Computed values

- CdLi₂Cl₄ (space group Fd3̄m): PBE+D3 V/N 21.6 Å³/atom
- In₄CuAg, (100) film, about 10 Å thick, with Sn for the outermost In: GGA-PBEsol work function 4.33 eV
- NiCoV₂Si₂ (space group R3m), neutral Ni vacancy defect, 24-atom cell, from the pure elements: GGA-PBE (remark: doubtful: it includes the strain energy of another functional's geometry) ΔE_f 0.86 eV
- PdPtSi₂ (space group Pmn2₁): GGA-PBEsol average DOS within approximately ±0.2 eV of the Fermi level 0.232 states/eV per atom
- GaScMgO₄ (space group R3m): RPBE (remark: doubtful: it includes the strain energy of another functional's geometry) formation enthalpy -2.52 eV per atom
- cubic K₂SiF₆(110) (space group Fm3̄m), 8.8 Å film: SevenNet-0 (machine-learned potential) γ_surf 0.19 J m⁻²
- PtNiSi2 (space group Pmn21), (010) surface, 5.4 Å film: GGA-PBE work function 5.05 eV
- β-tin Si, neutral O at an interstitial site, 32-atom cell, from the pure elements: LDA (remark: doubtful: it includes the strain energy of another functional's geometry) ΔE_f -2.52 eV
- CdI2-type HfS₂, sheet, 1 layer: r²SCAN+rVV10 E_vac − E_CBM 5.13 eV
- ordered Hf₀.₅Ti₀.₅Si₂(001) (space group P2/c), 8.4 Å film: GGA-PBE work function 4.10 eV
- Cd2STe (space group P3m1): SevenNet-0 (machine-learned potential) V/N 31.1 Å³/atom
- CuAl2-type In₂Ag(101), 13.4 Å film: GGA-PBE work function 3.99 eV
- MoTaN₂ (space group P6₃/mmc): GGA-PBEsol (remark: doubtful: the cell's symmetry or starting geometry may have kept it from a lower structure) average DOS within approximately ±0.4 eV of the Fermi level 0.274 states/eV per atom
- ordered Al₀.₂₅Ga₀.₇₅Sb (space group P4̄3m): PBE+D4 enthalpy of mixing ΔH_mix from the F4̄3m end members GaSb and AlSb 3.668 meV/atom
- Sn₂Si₄C₅Ge (space group Pm), In on the Sn site (4-fold site), 1 in 4: GGA-PBEsol substitutional energy -0.10 eV
- Ru₂Co₃Ir(101̄0) (space group P3̄m1), 9.1 Å film: GGA-PBEsol work function 4.73 eV
- CuPt-ordered Ga₀.₅Al₀.₅As(112̄0) (space group R3m), 8.0 Å film: GGA-PBEsol ionization potential (IP) 5.20 eV
- Rh, (111) film, about 11 Å thick, with Cu for the outermost Rh: GGA-PBEsol average distance from each atom to its closest neighbor 2.598 angstrom, out-of-plane distance between the outermost atoms 8.462 angstrom, substituent–host nearest-neighbor distance in the film 2.584 angstrom
- InAu₂Sb(100) (space group P2₁/m), 11.2 Å film: WC (remark: doubtful: it includes the strain energy of another functional's geometry) γ_surf 0.61 J m⁻²
- rock-salt LiCl (space group Fm-3m), (110) surface, 14.3 Å film: r²SCAN γ_surf 0.40 J m⁻²
- LiGaO2 (space group P41212), (001) surface, 4.8 Å film: GGA-PBEsol average distance from each atom to its closest neighbor 1.823 angstrom, distance between the top and bottom atomic planes of the slab 3.424 angstrom, smallest interatomic separation 1.744 angstrom
- ordered Mg₀.₇₅Zn₀.₂₅S (space group Pm3̄m), neutral Zn vacancy defect, 32-atom cell: GGA-PBEsol (remark: doubtful) net magnetic moment of the simulation cell (spin only) 0.414 μB, maximum spin magnetic moment on a single atom 0.021 μB
- alpha-PbO₂, neutral interstitial O, 24-atom cell, Pb-rich: SevenNet-l3i5 (machine-learned potential) ΔE_f 2.74 eV
- Janus SnSSe (space group P3m1), sheet, 3 layers: r²SCAN+D3(BJ) computed band gap E_g 0.93 eV; vs experiment: SnSSe (alloy, P-3m1): band gap = 1.59 eV (nanostructure, diffuse reflectance)
- BiCu (space group P6₃/mmc), Sb on the Bi site, 1 in 16: GGA-PBEsol unit-cell parameter a 4.337 angstrom, lattice parameter c 5.080 angstrom, mean distance between the dopant and its 6 nearest neighbours 2.734 angstrom, relative change in mean atomic volume -0.557 %
- CuAu-I In₀.₅Al₀.₅As, neutral In vacancy defect, under -2.4% of biaxial strain in the (001) plane, 32-atom cell, from the pure elements: GGA-PBE (remark: doubtful: it includes the strain energy of another functional's geometry) ΔE_f 2.39 eV
- CuSrBaO₃ (space group Imm2): LDA formation enthalpy -2.33 eV per atom
- ordered InGa₀.₅Al₀.₅O₃ (space group R3), neutral In vacancy defect (site 1 of 2), 40-atom cell, from the pure elements: AM05 (remark: doubtful: it includes the strain energy of another functional's geometry) ΔE_f 8.38 eV
- monoclinic HfO₂(010) (space group P2₁/c), 7.7 Å film: GGA-PBEsol E_vac − E_CBM 1.76 eV; vs experiment: HfO2 (phase not stated): electron affinity = 2.7 eV
- Hf4TiCrC2N4 (space group Amm2): GGA-PBE (remark: doubtful: it includes the strain energy of another functional's geometry) formation enthalpy -1.41 eV per atom
- chalcopyrite CdGeAs₂(110), 16.8 Å film: r²SCAN ionization potential (IP) 5.19 eV
- ordered Sb₂Se₁.₅Te₀.₇₅S₀.₇₅, sheet: LDA (remark: doubtful) E_vac − E_CBM 4.38 eV